Ba$_{2}$TiMnSe$_{6}$ [P-3m1, #164] by r²SCAN (remark: not the ground state) → volume 26 Å³/atom
Pt2Mo-type VNi$_{2}$ by HSE → volume 11 Å³/atom [lab value: volume = 11.57 Å³/atom (diffraction)]